First-principles data

Compound; Symmetry; System; measured; Method; Result
orthorhombic bismuth tellurium chloride; Pnma, #62; -; -; derived from perturbation theory for the dielectric response (r²SCAN); "maximum refractive index n over all polarization directions 3.77; average Born effective charge of Bi 4.59 e"
monoclinic lead(II) tellurite; P2_1/c, #14; -; -; G0W0@r²SCAN (with r²SCAN's spin-orbit coupling added); "calculated minimum direct band gap (G0W0+SOC) 3.67 eV; calculated difference between the direct and fundamental band gaps (G0W0+SOC) 0.03 eV"
HfMoBeSi; Amm2; -; -; LDA; ΔEf -0.54 eV atom⁻¹
VRuAs; F-43m; -; -; r2SCAN; static relative permittivity 45.0
triclinic CsO8S2Sb; P1, #1; -; -; r²SCAN+rVV10; magnetization M 0.00 μ_B/atom
InNbF6; R-3; -; -; r2SCAN; ΔEf -3.02 eV atom⁻¹
trigonal As2CaNb2P; P-3m1, #164; -; -; PBE, from the Fermi surface; mean free-carrier plasma frequency ωpl 2.98 eV
rhombohedral CdK2P2Rb2; R-3m, #166; element: K; -; r²SCAN+rVV10; minimum r2SCAN+vdW frequency of the Γ-point optical and cell-doubling zone-boundary phonons 22 cm^-1
rhombohedral silver vanadium trioxide; R3c, #161; -; -; HSE06; calculated E_gap 2.81 eV
orthorhombic I6RbTl; Pmn2_1, #31; -; -; r²SCAN+rVV10; calculated E_gap 1.78 eV
tetragonal Ga2MgTe4; I-4, #82; temperature: 300, carriers: electrons, doping: 19; -; AMSET in r²SCAN with spin-orbit coupling; "μn at 300 K from AMSET 92 cm2/V·s; Seebeck coefficient calculated with AMSET at 300 K and an electron concentration of 10¹⁹ cm⁻³ -255 uV/K; maximum n-type power factor at 300 K (AMSET) 17.7 μW/(cm K²)"
hexagonal OsTc2; P6_3/mmc, #194; -; -; isotropic Eliashberg theory in PBEsol; isotropic Eliashberg Tc 4.7 K
rock-salt yttrium monobismuthide; Fm-3m, #225; -; -; r2SCAN; mean atomic volume 31.6 Å3/atom
MgCu2-type BaPt2; -; -; -; PBE; ΔEf -0.77 eV atom⁻¹
monoclinic InK2Sb2; C2/m, #12; -; -; r²SCAN+rVV10; ΔEf -0.47 eV atom⁻¹
tetragonal FO3Ti2; P4/mmm, #123; -; -; isotropic Eliashberg theory in PBEsol; isotropic Eliashberg Tc 0.0 K
monoclinic KO4TlW; C2/m, #12; -; -; HSE06; calculated E_gap 5.06 eV
tetragonal AlInLiMg3; P4mm, #99; -; -; phonons alone in PBEsol, at 300 K; electronic mean free path ℓ at T = 300 K 13.0 nm
hexagonal AgPSr; P6_3/mmc, #194; -; -; HSE06; calculated direct gap Eg^dir 0.96 eV
cubic CsORb; F-43m, #216; -; -; the Bethe-Salpeter equation (on r²SCAN's bands); "lowest singlet exciton binding energy from the Bethe–Salpeter equation 0.639 eV; splitting between the lowest singlet and the lowest bright exciton 356 meV; singlet–triplet energy gap ΔEST 3.9 meV"
K2Si4O9; P63/m; -; K2Si4O9 (amorphous): density = 2.387 g/cm³; r²SCAN+rVV10; "ρ_calc 3.11 g/cm^3; decomposition energy ΔEd (compound minus competing phases) -20 meV per atom; cohesive energy per atom 6.03 eV atom⁻¹"
orthorhombic H6KLaRh; Pmmm, #47; -; -; r²SCAN+rVV10; calculated E_gap 0.00 eV
spinel magnesium scandium selenide; -; -; optical gap = 2.3 eV (a weak edge, below a stronger one near 2.8 eV, at 295 K, from a Tauc plot of absorption, on a powder); HSE06; "calculated direct gap Eg^dir 2.03 eV; ρ_calc 4.10 g/cm^3; decomposition energy ΔEd (compound minus competing phases) -8 meV per atom"
BaSrSn2P2; P4mm; -; -; linear response in PBEsol; electron-phonon coupling constant λ 0.56
tetragonal GeHfSe; P4/nmm, #129; -; -; r²SCAN+rVV10; magnetization M 0.00 μ_B/atom
GaOI; Pca21; -; -; HSE06 with spin-orbit coupling; "HSE06 direct–fundamental gap difference including SOC 0.00 eV; HSE06 band gap reduction due to spin-orbit coupling 0.23 eV"
KBeAs; P63/mmc; -; -; PBE; ΔEf -0.40 eV atom⁻¹
NaAcTi2O6; Amm2; -; -; rev-vdW-DF2; ΔEf -3.23 eV atom⁻¹
NaHgSb; P63/mmc; -; -; r²SCAN+rVV10; magnetization M 0.00 μ_B/atom
cubic Ca3InN; Pm-3m, #221; -; -; PBEsol; "ρ_calc 3.56 g/cm^3; density of states at the Fermi level 0.65 per eV per atom"
orthorhombic GaITe; Pnnm, #58; -; -; r²SCAN+rVV10; average electron effective mass 0.41 m_0
monoclinic sodium cerate; C2/m, #12; -; -; HSE06; calculated E_gap 4.34 eV